aluminum monoselenide [P63/mmc], non-spin-polarized / r2SCAN+rVV10 / volume per atom 25.0 A^3/atom
Mo2Ni3Si Laves phase / PBE / volume per atom 12.3 A^3/atom
MgB2Se4 [I-4] / r2SCAN+rVV10 / volume per atom 19.4 A^3/atom
Ta4CoRu3 [Im-3m] / r2SCAN / volume per atom 15.5 A^3/atom
(C3H6O)(Br2) [C2/c] / r2SCAN+D4 / volume per atom 13.3 A^3/atom [experiment: volume 14.02 Å³/atom (200 K, diffraction)]
NaLiSnS3 [Cc] / r2SCAN / volume per atom 24.0 A^3/atom
Sb3O2ClF4 [P-1] / r2SCAN+rVV10 / volume per atom 18.3 A^3/atom
Li4Cu7S7 [P3m1] / r2SCAN / volume per atom 15.2 A^3/atom
ZnIn2SnN4 [I-42m] / r2SCAN / volume per atom 14.5 A^3/atom
VFe2Ru [P4mm] / r2SCAN / volume per atom 12.7 A^3/atom
MgCN2 [R-3m] / PBE / volume per atom 11.2 A^3/atom
thallium cadmium triiodide [Pnma] / r2SCAN / volume per atom 37.6 A^3/atom
K3CoO4 [I-42m] / r2SCAN / volume per atom 18.0 A^3/atom
Ba3Ag2AuBi3 [Cmcm] / r2SCAN / volume per atom 33.4 A^3/atom
CaRuGe [P4/nmm] / r2SCAN / volume per atom 20.6 A^3/atom
FePd10Al [P3m1] / r2SCAN / volume per atom 14.6 A^3/atom